First-principles data

La<sub>2</sub>Co<sub>3</sub> (Cmce, orthorhombic), +1% uniaxial strain along [100] by MACE-MPA-0 (machine-learned potential) => energy relative to the unstrained cell 0.207 meV/atom, uniaxial stress, positive in tension 0.335 GPa
Pt<sub>3</sub>Sb<sub>2</sub>Se<sub>2</sub> (I2<sub>1</sub>3, cubic), on the lattice of Pt3Bi2Se2 by GGA-PBE => mean distance to the nearest neighbour 2.570 Å, mean distance from the Sb site to its 6 nearest neighbours 2.978 Å
LaRh<sub>2</sub>InBi (I4mm, tetragonal) by GGA-PBEsol => lattice constant a 4.439 Å, lattice constant c 11.38 Å, density 9.898 g/cm³, mean distance to the nearest neighbour 2.771 Å
Hf<sub>2</sub>ZrNbO<sub>8</sub> (P-4m2, tetragonal), +1.5% uniaxial strain along [110] by r²SCAN => volume 11.0 Å³/atom
titanium orthosilicate (Pmma, orthorhombic) by PBE+U => energy relative to the F-43m order 20.04 meV/atom
CsGaF4 (I-4m2) by GGA-PBEsol (remark: doubtful; without LO-TO splitting) => highest zone-center phonon 600 cm-1
ordered W<sub>0.5</sub>Mo<sub>0.5</sub>Si<sub>2</sub> (P2, monoclinic), +1.5% biaxial strain in the (001) plane by HSE => computed smallest direct gap 0.938 eV
antiperovskite lithium oxide chloride, +2.25% biaxial strain in the (111) plane by GGA-PBEsol => lowest optical phonon at the zone centre (negative if imaginary) 126.4 cm⁻¹, mean electronic relative permittivity 3.215
Ti<sub>2</sub>PtPdSi<sub>2</sub> (Pmn2<sub>1</sub>, orthorhombic) by PET-OMat-S (machine-learned potential) => formation energy -0.92 eV/atom
Y<sub>2</sub>Mn<sub>2</sub>O<sub>3</sub>S<sub>3</sub> (P-4m2, tetragonal) by GGA-PBE => density of states within about 0.2 eV of the Fermi level 0.422 states/eV per atom, spin polarisation near the Fermi level -10.58 %, largest spin moment on one atom 2.817 μB
cubic PbHfO3 (Pm-3m) by GGA-PBE => electron effective mass 0.28 m_e
Al2CuSn (P4mm) by r²SCAN (remark: doubtful) => mean Fermi velocity 9.612 10⁵ m/s
ordered ZnSe<sub>0.8</sub>Te<sub>0.2</sub> (I-4m2, tetragonal) by HSE => computed band gap 2.08 eV
γ-ZrH (P42/mmc) by GGA-PBEsol => lattice constant a 3.188 Å, lattice constant c 4.997 Å, density 6.031 g/cm³, mean distance to the nearest neighbour 2.025 Å [experiment: a = 3.243, c = 4.948 Å (diffraction)]
Ti<sub>2</sub>VCo<sub>3</sub> (P3m1, trigonal), at 6 GPa by DFT-LDA => density of states within about 0.2 eV of the Fermi level 1.238 states/eV per atom, spin polarisation near the Fermi level -4.43 %, largest spin moment on one atom 0.471 μB
yttrium sesquioxide (P-3m1, trigonal), on the lattice of La2O3 by CHGNet 0.3.0 (machine-learned potential) (remark: without LO-TO splitting) => highest zone-center phonon 416 cm-1 [experiment: unstrained Y2O3 (Ia-3): highest zone-centre phonon 592 cm⁻¹ (powder, Raman)]
ordered In<sub>0.5</sub>Ga<sub>0.5</sub>S (R3m, rhombohedral) by HSE06@PBE => computed band gap 1.71 eV
Sb<sub>2</sub>As<sub>2</sub>Se<sub>3</sub>Te<sub>3</sub> (Pm, monoclinic), +1.2% uniaxial strain along [100] by PBE+D3(BJ) => lattice constant a 11.55 Å, lattice constant b 3.979 Å, lattice constant c 12.01 Å, density 6.096 g/cm³, mean distance to the nearest neighbour 2.676 Å, shortest distance from Te to its first shell of neighbours 2.630 Å
Pb<sub>2</sub>ZrSnO<sub>6</sub> (I4mm, tetragonal) by DFT-LDA => energy relative to the Pmm2 order -18.86 meV/atom
D03 Fe<sub>3</sub>Ga, at 5 GPa by SevenNet-0 (machine-learned potential) => volume 11.6 Å³/atom [experiment: Fe3Ga (Pm-3m) at ambient pressure: volume 12.67 Å³/atom (diffraction)]
Cd<sub>3</sub>ZnSSe<sub>3</sub> (Cm, monoclinic), +2% biaxial strain in the (001) plane by GGA-PBEsol => longest distance from Zn to its first shell of neighbours 2.479 Å, strain normal to the (001) plane -2.338 %
SrAl<sub>2</sub>HfO<sub>6</sub> (P4/mmm, tetragonal) by GGA-PBE (remark: without LO-TO splitting) => highest zone-center phonon 821 cm-1
hafnium(IV) sulfide, sheet, +3% biaxial strain in its plane by HSE06@PBE => computed smallest direct gap 3.243 eV
Ru2ZrN3 (P-3m1) by r²SCAN => density of states within about 0.4 eV of the Fermi level 0.579 states/eV per atom